{"formula": "tetragonal Li2EuGeS4", "sg": "I-42m, tetragonal", "xc": "r²SCAN+D3", "cell parameter a [Å]": 6.498, "c-axis length [Å]": 7.601, "lab value": "a = 6.545, c = 7.696 Å"}